FePt4Ni4 [I4/mmm] / r2SCAN meta-GGA / N(E) within ~0.4 eV of EF 0.702 states/eV per atom / electron spin polarization in an energy window around EF -50.52 % / Hill shear modulus 102.2 GPa / Young's modulus (Voigt–Reuss–Hill average) 267.6 GPa / elastic constant C11 388.5 GPa / elastic constant C12 127.7 GPa
Ga3AlN4 [P-43m], +2.4% biaxial strain in the (001) plane, other dimensions held / HSE06 hybrid DFT / theoretical minimum direct band gap 3.186 eV; vs experimental value: Ga3AlN4 (alloy, P63mc): band gap 3.95 eV (film, 106 nm, 300 K, spectroscopic ellipsometry)
PdPbF₆ [R-3], ε_biax = +2% in the (0001) plane, all other strains zero / HSE06 hybrid DFT (remark: doubtful: it relaxed to a cell whose proportions differ from the given one's by over 8%; without LO-TO splitting) / highest phonon wavenumber at q = 0 (without LO–TO splitting) 573 cm⁻¹
Al4PAs3 [Pmm2], -1.5% uniaxial strain along [001] / GFN1-xTB (tight binding) / strain-induced change in total energy 0.783 meV per atom / applied uniaxial stress (σ > 0 for tension) -0.756 GPa
Rb₄SSe [P4/mmm], ε_biax = +1% in the (001) plane, all other strains zero / DFT-LDA / theoretical bandgap energy 1.57 eV
CsClF6 [R-3] / r2SCAN meta-GGA / low-frequency dielectric constant 8.5
InGe [P4/mmm] / HISS (remark: without LO-TO splitting) / highest phonon wavenumber at q = 0 (without LO–TO splitting) 129 cm⁻¹
Ba₂TiNbO₆ [Fm-3m] / DFT (PBEsol) / polycrystalline Poisson's ratio ν (Hill average) 0.254 / longitudinal sound speed in the polycrystalline material 7.032 km s⁻¹ / shear sound speed (polycrystalline) 4.038 km s⁻¹ / Debye temperature ΘD from the average sound velocity 567.7 K
montroydite (HgO), under +2.25% shear between [100] and [001] / DFT-LDA / strain-induced change in total energy 0.233 meV per atom / shear stress 0.218 GPa
In₄PAs₃ [I-42m] / GFN1-xTB (tight binding) / Hill shear modulus 16.36 GPa / Young's modulus (Voigt–Reuss–Hill average) 44.74 GPa / elastic constant C11 70.67 GPa / elastic constant C12 48.70 GPa / elastic constant C13 48.79 GPa / elastic constant C33 70.34 GPa
Hf₂GaC [R-3m] / HSE06 hybrid DFT / elastic constant C13 69.13 GPa / elastic constant C33 256.5 GPa / elastic constant C44 90.22 GPa / polycrystalline Poisson's ratio ν (Hill average) 0.217 / longitudinal sound speed in the polycrystalline material 4.995 km s⁻¹ / shear sound speed (polycrystalline) 3.003 km s⁻¹
orthorhombic tridymite (SiO₂) [C222₁] / HSE06 hybrid DFT / volume 15.5 Å^3/atom; vs experimental value: volume 15.08 Å³/atom (diffraction)
4H-ZnS, (0001) in-plane biaxial strain of +3.6% / HSE06 hybrid DFT / theoretical minimum direct band gap 3.129 eV; vs experimental value: unstrained ZnS (4H, P63mc): band gap 3.85 eV
Tl₄Cu₃AgS₄ [I-42m] / SCAN+rVV10 (remark: doubtful: it includes the strain energy of another functional's geometry) / ΔEf -0.29 eV/atom
Ba3OS2 [P-3m1] / DFT (PBEsol) / low-frequency dielectric constant 41.2
Sn₂As₂STe₄ [P-3m1] / DFT-LDA (remark: without LO-TO splitting) / highest phonon wavenumber at q = 0 (without LO–TO splitting) 208 cm⁻¹